When 3R-AgInO$_2$ is calculated with optB88-vdW, the B$_0$ is 112 GPa.

We ran PET-OMAD-S (machine-learned potential) on rhombohedral Bi (remark: without LO-TO splitting) and found that its highest Γ-point phonon frequency is 91 cm^-1. When it is measured, the highest zone-centre phonon is 98 cm⁻¹ (rhombohedral (A7), Raman).

When PbSi$_5$C$_6$ (P3m1) is calculated with SevenNet-l3i5+D3(BJ) (machine-learned potential), the G$_{Hill}$ is 101.1 GPa, the Young's modulus (Voigt–Reuss–Hill average) is 259.9 GPa, the elastic constant C$_{11}$ is 353.9 GPa, the elastic constant C$_{12}$ is 142.6 GPa, the elastic constant C$_{13}$ is 110.7 GPa and the elastic constant C$_{33}$ is 375.0 GPa.

When a 2D slab of PbSe is calculated with r²SCAN, the calculated minimum direct energy gap is 1.694 eV.

We ran GW (G0W0@PBE) on zinc-blende AlP (F-43m) (+2.25% shear strain between [110] and [001]) and found that its calculated bandgap is 2.16 eV. As measured, unstrained AlP (F-43m) has a band gap of 2.42 eV (298 K).

We ran PET-MAD-S 1.6 (machine-learned potential) on PbSnS$_2$ (Cm) (-4.5% biaxial strain in the (010) plane) and found that its ΔE vs. the undeformed cell is 30.63 meV per atom and its mean in-plane normal stress in the tension-positive convention is -4.688 GPa.

When Ba$_2$HfPbO$_6$ (P4/mmm) is calculated with PBE, the mean atomic volume is 15.6 A^3/atom.

We ran LAK on ordered YTa$_{0.5}$Nb$_{0.5}$O$_4$ (P2) and found that its electron band mass is 3.48 m_e.

When ordered IrGe$_{0.25}$Si$_{0.75}$ (R3) (on the lattice of Co4GeSi3) is calculated with PBEsol, the mean nearest-neighbour distance is 2.338 angstrom and the average nearest-neighbor distance at the 13-coordinate Ir site is 2.553 angstrom.

We ran LDA on Heusler LaCu$_2$In and found that its softest optical mode frequency at q = 0 (negative if unstable) is 86.10 cm^-1.

When ordered Cd$_{0.875}$Zn$_{0.125}$Se (P3m1) is calculated with HSE06@PBE, the calculated bandgap is 1.46 eV.

We ran MS2 on a sheet of MoReS2Se2 and found that its work function φ is 4.45 eV.

We ran PBE on ordered PtGe$_{0.5}$Si$_{0.5}$ (P2$_1$/m) (+3% biaxial strain in the (010) plane) and found that its mean atomic volume is 16.6 A^3/atom.

We ran r²SCAN on SbNbC2 (P63mc) and found that its heat of formation is 0.58 eV per atom.

When Hg$_2$Zn$_5$S$_6$Se (R3m) (-2.25% biaxial strain in the (0001) plane, other dimensions held) is calculated with PBE (remark: doubtful: the gap is so narrow that the bands may be crossed or inverted), the calculated minimum direct energy gap is 0.055 eV.

We ran PBE on Ag$_2$PdSn (Pm) (+2% biaxial strain in the (001) plane) and found that its lattice constant a is 5.325 angstrom, its lattice parameter b is 4.843 angstrom, its lattice constant c is 5.768 angstrom, its calculated density is 9.842 g/cm^3, its mean nearest-neighbour distance is 2.853 angstrom and its minimum first-shell coordination distance d$_{min}$ of Pd is 2.808 angstrom.

When NbSi$_4$C$_5$ (Imm2) (at 4 GPa) is calculated with PBEsol, the lattice constant a is 3.087 angstrom, the lattice parameter b is 15.91 angstrom, the lattice constant c is 4.406 angstrom, the calculated density is 4.072 g/cm^3, the mean nearest-neighbour distance is 1.889 angstrom and the average nearest-neighbor distance at the 4-coordinate Nb site is 2.089 angstrom.

We ran PET-OMat-S (machine-learned potential) on LiTiV2O6 (Cm) (-1.6% biaxial strain in the (100) plane) and found that its ΔE vs. the undeformed cell is 2.485 meV per atom and its mean in-plane normal stress in the tension-positive convention is -2.372 GPa.

We ran PET-OMat-S (machine-learned potential) on HfTa$_3$C$_4$ (C2/m) and found that its B$_0$ is 291 GPa.

When CaMgSi (P4/nmm) (on the lattice of BaMgSi) is calculated with HSE06, the calculated minimum direct energy gap is 0.614 eV. As measured, unstrained CaMgSi (Pnma) has a band gap of 0.26 eV (photoemission).

We ran PBE on ordered KTa$_{0.5}$Nb$_{0.5}$O$_3$ (P4/mmm) (-1.2% uniaxial strain along [001]) and found that its mean ε$_{trans}$ is 0.193 %.

When Hf$_3$SnO$_8$ (Amm2) is calculated with r²SCAN (remark: doubtful: it includes the strain energy of another functional's geometry), the heat of formation is -3.23 eV per atom.

When Na2Al2SiPb (P4mm) is calculated with revPBE, the calculated bandgap is 0.00 eV.

We ran r²SCAN on HfSn$_2$SiO$_8$ (Pmmm) (+1% biaxial strain in the (001) plane) and found that its lattice constant a is 3.115 angstrom, its lattice parameter b is 6.630 angstrom, its lattice constant c is 6.621 angstrom, its calculated density is 6.946 g/cm^3, its mean nearest-neighbour distance is 1.966 angstrom and its minimum first-shell coordination distance d$_{min}$ of Hf is 2.023 angstrom.

When NaTlSb$_2$Se$_4$ (C2/m) (-1% uniaxial strain along [001]) is calculated with SevenNet-0 (machine-learned potential), the softest optical mode frequency at q = 0 (negative if unstable) is 31.57 cm^-1.

When Rb$_4$CdAsP (R3m) is calculated with PET-OMat-S+D3(BJ) (machine-learned potential), the mean atomic volume is 40.7 A^3/atom.

When Cd$_4$SiS$_6$ (Cc) (+1.8% shear strain between [010] and [100]) is calculated with SevenNet-0 (machine-learned potential), the ΔE vs. the undeformed cell is 0.352 meV per atom and the stress in shear is 0.258 GPa.

We ran PBE+D3(BJ) on SbSeI (Pnma) (+0.5% uniaxial strain along [100]) and found that its ΔE vs. the undeformed cell is 0.056 meV per atom and its uniaxial tensile stress (negative in compression) is 0.140 GPa.

We ran PBE on NiAs-type BaO (-1% biaxial strain in the (0001) plane) and found that its calculated bandgap is 2.54 eV. As measured, unstrained BaO (Fm-3m) has a band gap of 4.2 eV (single crystal).

When ordered GaP$_{0.8}$As$_{0.2}$ (R3m) (-1.6% uniaxial strain along [1-100]) is calculated with PBEsol, the mean atomic volume is 20.4 A^3/atom.

When a 2D slab of ordered Zn$_{0.75}$Cd$_{0.25}$Br$_2$ (on the lattice of Zn3CoBr8) is calculated with LDA, the ionization energy is 7.10 eV.

When ordered YRe$_2$Si$_{0.5}$Ge$_{0.5}$C (Amm2) is calculated with SCAN, the near-Fermi-level density of states (DOS, window half-width ≈ 0.2 eV) is 0.445 states/eV per atom.